We ran revPBE on BaDy<sub>2</sub>CuO<sub>5</sub> (space group No. 62) (remark: 4f levels left out) and found that its calculated E<sub>g</sub>^dir is 0.88 eV.
When wurtzite-derived Zn<sub>2</sub>PN<sub>3</sub> is calculated with BEEF-vdW, the calculated E<sub>g</sub>^dir is 3.29 eV.
When orthorhombic palladium diselenide (r2SCAN-optimized structure) is calculated with G₀W₀@r2SCAN, the calculated E<sub>g</sub>^dir is 1.42 eV.
We ran BEEF-vdW on α-tellurium(IV) oxide (space group No. 92) and found that its calculated E<sub>g</sub>^dir is 2.99 eV. When it is measured, the smallest direct gap is 3.79 eV (alpha-TeO2 (paratellurite), powder, diffuse reflectance spectroscopy).
We ran r2SCAN+D3 on AgAlTe2 (space group I-42d) and found that its calculated E<sub>g</sub>^dir is 1.77 eV. Experiment gives AgAlTe2 (I-42d) a band gap of 2.27 eV.
When sillenite-type Bi<sub>12</sub>GeO<sub>20</sub> (r2SCAN-optimized structure) is calculated with B3LYP, the calculated E<sub>g</sub>^dir is 4.41 eV.
When c-trizirconium tetranitride (space group No. 220) is calculated with r2SCAN0, the calculated E<sub>g</sub>^dir is 2.51 eV. Measurements on it find a band gap of 1.6 eV (cubic Th3P4 type, direct; spectroscopy combined with theory, soft X-ray spectroscopy).
When beryllium sulphate (BeSO<sub>4</sub>) (space group No. 82) is calculated with HSE06+D3, the calculated E<sub>g</sub>^dir is 9.53 eV.
When marcasite-type ruthenium diarsenide (r2SCAN-optimized structure) is calculated with G₀W₀@PBE, the calculated E<sub>g</sub>^dir is 1.04 eV.
We ran HSE06+D3 on GaCl3 (space group C2/m) and found that its calculated E<sub>g</sub>^dir is 5.68 eV.
We ran MS2 on tolbachite (CuCl2) (space group C2/m) and found that its calculated E<sub>g</sub>^dir is 1.66 eV.
We ran G₀W₀@PBE on RbPb<sub>2</sub>Br<sub>5</sub> (space group No. 140) (using the r2SCAN-rVV10 relaxed structure) and found that its calculated E<sub>g</sub>^dir is 4.66 eV. Experiment gives it an optical gap of 3.42 eV (polarized optical absorption edge).
When alpha-Cs3Sb2Cl9 (space group P321) (on the r2SCAN+rVV10 structure) is calculated with HISS, the calculated E<sub>g</sub>^dir is 3.30 eV. When Cs3Sb2Cl9 (orthorhombic beta phase, Pnma) is measured, the optical gap is 2.98 eV (UV-vis diffuse reflectance).
We ran r2SCAN0 on cubic barium tin oxide (space group No. 221) and found that its calculated E<sub>g</sub>^dir is 4.49 eV. In the lab, it shows a smallest direct gap of 3.57 eV (cubic perovskite, single crystal, 300 K, STEM-EELS).
When monoclinic samarium(III) oxide (r2SCAN-optimized structure) is calculated with G₀W₀@r2SCAN (remark: 4f levels left out), the calculated E<sub>g</sub>^dir is 6.02 eV. In the lab, Sm2O3 (B-form, C2/m) shows an optical gap of 5.04 eV (film, 298 K, UV absorption edge).
When RbSn<sub>2</sub>Br<sub>5</sub> (space group No. 140) is calculated with B3LYP, the calculated E<sub>g</sub>^dir is 3.84 eV. As measured, it has a band gap of 3.08 eV (powder, diffuse reflectance).